DFT results

According to PET-OMAD-S (machine-learned potential), C (Fd-3m) (at 15 GPa) has a volume of 5.4 Å3/atom. In the lab, C (Fd-3m) at ambient pressure shows a volume of 5.67 Å³/atom (323 K, diffraction).
According to DFT-PBE, B2 AlIr has a volume of 13.8 Å3/atom.
At the DFT-PBE level, zinc-blende ZnO shows a volume of 12.3 Å3/atom. Experiment gives ZnO (P63mc) a volume of 11.90 Å³/atom (293 K, diffraction).
At the DFT-r2SCAN level, tetragonal CuNa₂KO₂ (#107) (under an applied pressure of 4 GPa) shows a volume of 15.0 Å3/atom.
According to DFT-PBE, cubic Au₂S (#224) (under an applied pressure of 1 GPa) has a volume of 25.3 Å3/atom. In experiments on Au2S (Pn-3m) at ambient pressure, the volume is 21.09 Å³/atom (diffraction).
At the DFT-PBEsol level, tetragonal RuMoTi₂ (#123) shows a volume of 14.7 Å3/atom.
At the DFT-PBEsol level, rutile OsO₂ shows a volume of 10.5 Å3/atom. Experimentally, OsO2 (P42/mnm) has a volume of 10.75 Å³/atom (diffraction).
According to DFT-r2SCAN, rock-salt NbC (Fm-3m) has a volume of 11.3 Å3/atom. In experiments on NbC (Fm-3m), the volume is 11.16 Å³/atom (diffraction).
At the DFT-r2SCAN level, rock-salt YSb shows a volume of 29.9 Å3/atom. Experiment gives it a volume of 29.28 Å³/atom (diffraction).
According to PET-OMAD-S (machine-learned potential), cristobalite-type BAsO₄ has a volume of 11.6 Å3/atom. In experiments on it, the volume is 11.26 Å³/atom (diffraction).
At the PET-OMat-S (machine-learned potential) level, orthorhombic MoGeSi (#43) shows a volume of 14.5 Å3/atom.
According to SevenNet-0 (machine-learned potential), cubic AuCs (#221) (biaxially strained by +2.4% in the (110) plane) has a volume of 42.9 Å3/atom. Experimentally, unstrained AuCs (Pm-3m) has a volume of 38.71 Å³/atom (diffraction).